Computed values

* orthorhombic Fe4Co3Ni intermetallic [#65]: DFT-PBEsol lattice constant a 5.810 Å, density 8.598 g/cc, mean distance to the closest neighbouring atom 2.423 Å, min. Fe–1NN distance 2.414 Å
* W4Se7S [Cm], +2.25% shear strain between [001] and [010]: GFN1-xTB (tight binding) (remark: doubtful) effective mass of electrons 0.63 m0
* diamond-cubic Ge [#227]: DFT-PBE average DOS within approximately ±0.2 eV of the Fermi level 0.028 states/eV per atom
* B20 MnSi [#198], -0.8% uniaxial strain along [111]: DFT (LDA) average DOS within approximately ±0.2 eV of the Fermi level 0.664 states/eV per atom, near-EF spin polarization -40.70 %, largest local magnetic moment (spin contribution) 1.042 μB [experiment: unstrained MnSi (P213): ordered moment = 0.4 μB (for Mn, roughly, in the limit of 0 K)]
* trigonal Sn2SSe2Te [#156], +1% biaxial strain in the (0001) plane: PBE+D3(BJ) lattice strain Δd/d0 of the (0001) planes -1.174 %
* monoclinic AgBi2 intermetallic [#11]: HSEsol theoretical bandgap energy 0.00 eV [experiment: AgBi2 (phase not stated): band gap = 0 eV (a metal, no gap)]
* tetragonal tin cadmium oxide (SnCdO2) [#99]: vdW-DF-C09 formation energy -1.22 eV per atom
* GeS, two-dimensional crystal, -0.75% biaxial strain in its plane: DFT-PBE mean distance to the closest neighbouring atom 2.424 Å, out-of-plane distance between the outermost atoms 2.556 Å, min. S–1NN distance 2.424 Å, longest S–X distance (X = first-shell neighbor) 2.458 Å
* rhombohedral bismuth antimonide (Bi3Sb5) [#160]: r2SCAN+D4 (remark: doubtful: it includes the strain energy of another functional's geometry) formation energy 0.00 eV per atom
* HfNbTa2Si2 [Amm2], at 6 GPa: DFT-PBE average DOS within approximately ±0.2 eV of the Fermi level 0.676 states/eV per atom
* rhombohedral P2FeGaO6 [#160]: PBE+U net spin moment 0.50 Bohr magnetons per atom
* LuPb2NbO6 [P4/mmm]: DFT-HSE06 theoretical smallest valence-to-conduction band gap at the same k-point 2.243 eV
* HfZrGe2O8 [Pm]: DFT-r2SCAN (remark: doubtful) effective mass of electrons 0.83 m0
* CaCu5 [P6/mmm], +0.5% biaxial strain in the (11-20) plane: DFT-PBEsol cell volume per atom 14.5 Å³/atom
* hexagonal NbSSe [#187]: GFN1-xTB (tight binding) cell volume per atom 16.6 Å³/atom
* Ca2CuSbO4 [P4/mmm], at 15 GPa: DFT-PBE lattice constant a 4.069 Å, c-axis length 5.893 Å, density 5.606 g/cc, mean distance to the closest neighbouring atom 2.137 Å, min. Sb–1NN distance 2.035 Å, longest Sb–X distance (X = first-shell neighbor) 2.035 Å
* Bi2ScIn3N6 [C2]: DFT-r2SCAN effective mass of electrons 0.28 m0
* rutile WO2 [P42/mnm]: DFT-r2SCAN cell volume per atom 11.0 Å³/atom [experiment: WO2 (P21/c): volume = 11.09 Å³/atom (diffraction)]
* Zr2CO [Imma]: DFT-PBE density 6.902 g/cc, mean distance to the closest neighbouring atom 2.290 Å, lattice constant a 6.572 Å, cell length b 9.337 Å, c-axis length 6.601 Å
* tetragonal WGeSi [#107], +2.25% shear strain between [100] and [001]: DFT-PBEsol theoretical bandgap energy 0.00 eV
* cubic titanium phosphide (TiP) [#225], started as rocksalt: DFT-PBEsol formation energy -1.18 eV per atom [experiment: TiP (hexagonal, P63/mmc): formation enthalpy = -283 kJ/mol (298 K)]
* AgCrF5 [P21/c]: PBE+U lattice constant a 7.633 Å, cell length b 6.663 Å, c-axis length 8.766 Å, β (conventional cell) 115.4 deg
* ErS [Fm-3m], +2.4% uniaxial strain along [001]: MACE-MPA-0 (machine-learned potential) (remark: not the ground state) E_strain 7.320 meV atom⁻¹, applied uniaxial stress (σ > 0 for tension) 4.593 GPa
* rhombohedral sodium titanium molybdenum oxide (Na2TiMoO6) [#146], +3% biaxial strain in the (0001) plane, other dimensions held: rSCAN theoretical smallest valence-to-conduction band gap at the same k-point 2.416 eV
* tetragonal magnesium cadmium zinc oxide (Mg2CdZnO4) [#99]: DFT-PBEsol lattice constant a 3.105 Å, c-axis length 8.790 Å, density 5.691 g/cc, mean distance to the closest neighbouring atom 2.095 Å
* monoclinic Ge8S2Se5Te [#6], +2% uniaxial strain along [100], other dimensions held: rev-vdW-DF2 harmonic mean of the directional hole effective masses 0.472 m0, E_strain 0.874 meV atom⁻¹, applied uniaxial stress (σ > 0 for tension) 0.682 GPa
* hexagonal PdCu3InBi intermetallic [#187], at 2 GPa: DFT-r2SCAN (remark: doubtful) average DOS within approximately ±0.2 eV of the Fermi level 0.314 states/eV per atom
* TiPdSi2 [P21/m]: DFT-PBEsol average DOS within approximately ±0.2 eV of the Fermi level 0.333 states/eV per atom
* tetragonal thorium platinum silicide (ThPt2Si2) [#139], -3.6% biaxial strain in the (100) plane, other dimensions held: DFT-r2SCAN (remark: without LO-TO splitting) ω_max(Γ) 505 cm^-1
* monoclinic MgGeN2 [#14]: revTPSS effective mass of electrons 0.24 m0
* monoclinic chromium cobalt nickel boride (CrCoNi2B4) [#6]: SevenNet-l3i5 (machine-learned potential) (remark: without LO-TO splitting) ω_max(Γ) 754 cm^-1
* Au2Pb [Fd-3m], +1.6% biaxial strain in the (001) plane: DFT-r2SCAN theoretical bandgap energy 0.00 eV [experiment: unstrained Au2Pb (Fd-3m): band gap = 0 eV (a metal, no gap)]